Simulation summary

α-cristobalite SiO2 (P41212) was studied in r2SCAN+rVV10, where its theoretical minimum direct band gap equals 5.999 eV. Measurements on SiO2 (P42/mnm) find an optical gap of 8.75 eV (single crystal, 290 K, optical absorption threshold). L11 PtPd (R-3m) was studied in rSCAN (remark: doubtful), where its DOS near E<sub>F</sub> (about ±0.4 eV) equals 1.535 states/eV per atom. Within GFN1-xTB (tight binding), bct Sn (I4/mmm) (started as I4/mmm) is found to have an energy relative to the β-Sn phase of -495.3 meV atom⁻¹. HfN (F-43m) was studied in TPSS (remark: doubtful), where its average Fermi velocity equals 7.524 10⁵ m/s. rhombohedral AlGaS<sub>3</sub> (R3c) was studied in PET-OMat-S (machine-learned potential), where its C<sub>44</sub> equals 27.95 GPa, its Poisson's ratio ν<sub>H</sub> in the Hill approximation equals 0.315, its longitudinal wave speed c<sub>L</sub> in a polycrystal equals 6.283 km/s, its S-wave velocity of the polycrystalline material equals 3.267 km/s and its θ<sub>D</sub>^el equals 414.4 K. Within GGA-PBEsol, NaBaSnBiO6 (F-43m) (remark: doubtful) is found to have a DOS near E<sub>F</sub> (about ±0.2 eV) of 0.140 states/eV per atom. Within GGA-PBEsol, SrHf5 (P2/m) (+2.25% uniaxial strain along [010], other dimensions held) is found to have a DOS near E<sub>F</sub> (about ±0.2 eV) of 1.233 states/eV per atom, an energy relative to the unstrained structure of 4.813 meV atom⁻¹ and a tension-positive uniaxial stress of 2.891 GPa. Pb2Si3C5 (C2) was studied in GGA-PBE, where its CBM effective mass equals 0.31 m_0. Within PET-MAD-S 1.6 (machine-learned potential), monoclinic MoN<sub>2</sub>Ta (C2/m) is found to have a lowest optical phonon frequency at Γ (imaginary shown as negative) of 92.87 cm⁻¹. hexagonal dicobalt silicide (P-62m) (5 GPa) was studied in r²SCAN, where its magnetic moment equals 0.68 μB/atom. trigonal ordered InP<sub>0.5</sub>Sb<sub>0.5</sub> (P3m1) was studied in PBE+D3, where its theoretical energy gap equals 0.00 eV. Within r²SCAN, L10 FeNi (remark: doubtful: it includes the strain energy of another functional's geometry) is found to have a formation enthalpy of -0.09 eV per atom. Within AM05, orthorhombic N<sub>2</sub>O<sub>3</sub>Zr<sub>3</sub> (Cmc2<sub>1</sub>) ((001) in-plane biaxial strain of -2.25%, no out-of-plane cell relaxation) is found to have a CBM effective mass of 1.03 m_0. MgCd2ZnO4 (Cm) was studied in MACE-MPA-0+D3(BJ) (machine-learned potential), where its bulk modulus equals 103 GPa. Within rSCAN, monoclinic Ni<sub>2</sub>PtSi<sub>4</sub>Zr (Pm) (remark: doubtful: it includes the strain energy of another functional's geometry) is found to have a formation enthalpy of -0.51 eV per atom. Within vdW-DF2, LaBiLu2O6 (P-3m1) is found to have a theoretical energy gap of 1.32 eV. monoclinic ordered In<sub>1.5</sub>Al<sub>0.5</sub>NAs (C2) was studied in GGA-PBEsol, where its formation enthalpy equals -0.22 eV per atom. trigonal S<sub>3</sub>SeSnZr (P3m1) was studied in PBE+D3(BJ), where its mean atomic volume equals 22.9 Å³ per atom. cubic ordered CsIn<sub>0.5</sub>Al<sub>0.5</sub>H<sub>3</sub> (Fm-3m) was studied in GGA-PBEsol (remark: doubtful: the gap is so narrow that the bands may be inverted), where its m<sub>h</sub>* (harmonic average over directions) equals 0.232 m_0. Within GGA-PBE, rhombohedral lithium hexafluoroferrate (R-3) is found to have a formation enthalpy of -2.65 eV per atom. Within HSEsol, tetragonal NbO<sub>4</sub>W (P-42<sub>1</sub>m) is found to have a theoretical energy gap of 0.00 eV. Within PET-OMAD-S (machine-learned potential), tetragonal AuZr<sub>2</sub> (I4/mmm) (with the lattice vectors of CuZr<sub>2</sub>) is found to have a lowest optical phonon frequency at Γ (imaginary shown as negative) of 119.9 cm⁻¹. Within rVV10, PdPtTe4O10 (P-1) (remark: doubtful) is found to have a m<sub>h</sub>* (harmonic average over directions) of 2.396 m_0. Within SevenNet-l3i5 (machine-learned potential), HfWN2 (P-6) is found to have a C<sub>44</sub> of 112.2 GPa, a Poisson's ratio ν<sub>H</sub> in the Hill approximation of 0.364, a longitudinal wave speed c<sub>L</sub> in a polycrystal of 5.411 km/s, a S-wave velocity of the polycrystalline material of 2.499 km/s and a θ<sub>D</sub>^el of 369.0 K.